Computed values

- tetragonal InGa2Sb3 (I-4m2, tetragonal): evGW@r2SCAN calculated band gap Eg 0.66 eV
- BeHF (I212121), -1% biaxial strain in the (100) plane: DFT-PBEsol calculated band gap Eg 6.21 eV
- trigonal Pd3AgCu2 (P-3m1, trigonal): optB88-vdW calculated band gap Eg 0.00 eV
- rhombohedral bismuth telluride (R-3c, rhombohedral): DD-RSH-CAM calculated band gap Eg 0.68 eV; vs observed: Bi2Te3 (R-3m): band gap 0.15 eV (300 K, optical absorption edge)
- tetragonal ordered Mg0.5Zn0.5Lu (P4/mmm, tetragonal), on the lattice of MgLa2Zn: PBEsol+SOC calculated band gap Eg 0.00 eV
- rhombohedral ordered PbS0.6Se0.4 (R-3m, rhombohedral): DFT-r2SCAN calculated band gap Eg 0.66 eV
- Mg2CdZn3Te6 (P3m1), +0.8% biaxial strain in the (0001) plane: GW (G₀W₀@HSE06) calculated band gap Eg 2.52 eV
- tetragonal Sr2CdO3 (I4/mmm, tetragonal), at 4 GPa: DFT (LDA) calculated band gap Eg 1.67 eV
- orthorhombic Ta2Ru (Fmmm, orthorhombic): OFR2 calculated band gap Eg 0.00 eV
- orthorhombic NbWPt2 (Pmmm, orthorhombic): DFT-HSE06 calculated band gap Eg 0.00 eV
- orthorhombic CH3Cl (Cmc21, orthorhombic), at 3 GPa: rVV10 calculated band gap Eg 5.40 eV
- LaNiO3 (Imma), +2.25% shear strain between [010] and [001]: DFT-PBEsol calculated band gap Eg 0.00 eV; vs observed: unstrained LaNiO3 (phase not stated): band gap 0 eV (metallic, no gap)
- orthorhombic HfSn3Zr4P2 (Fmmm, orthorhombic): mBEEF calculated band gap Eg 0.00 eV
- rhombohedral cesium hexafluoroaurate (R-3, rhombohedral): DD-PBE0 calculated band gap Eg 7.23 eV
- zinc-blende mercury telluride, +3% uniaxial strain along [111], other dimensions held: optPBE-vdW calculated band gap Eg 0.00 eV; vs observed: unstrained HgTe (zincblende, F-43m): band gap 0.0 eV (298 K, zero-gap, direct)
- orthorhombic Zr2AgZn (Pmm2, orthorhombic): TM calculated band gap Eg 0.00 eV
- TaNbMo6 (Amm2): DFT-PBEsol calculated band gap Eg 0.00 eV
- KNS3 (R3m): HISS calculated band gap Eg 0.59 eV
- PdSi2 (I4/mcm), on the lattice of CoSi2: DFT-HSE06 calculated band gap Eg 0.00 eV
- Ni3Pd (Pm-3m), on the lattice of Ni3Fe: DFT-PBEsol calculated band gap Eg 0.00 eV
- rhombohedral PdZnF6 (R-3, rhombohedral): GW (G₀W₀@r2SCAN) calculated band gap Eg 4.46 eV
- Ba4Pt (Pm-3m): DFT-HSE06 calculated band gap Eg 0.00 eV
- orthorhombic Ba2PdO4 (Cmmm, orthorhombic): B3LYP+SOC calculated band gap Eg 1.97 eV
- monoclinic Sr6AuN (C2/m, monoclinic): DFT-r2SCAN calculated band gap Eg 0.00 eV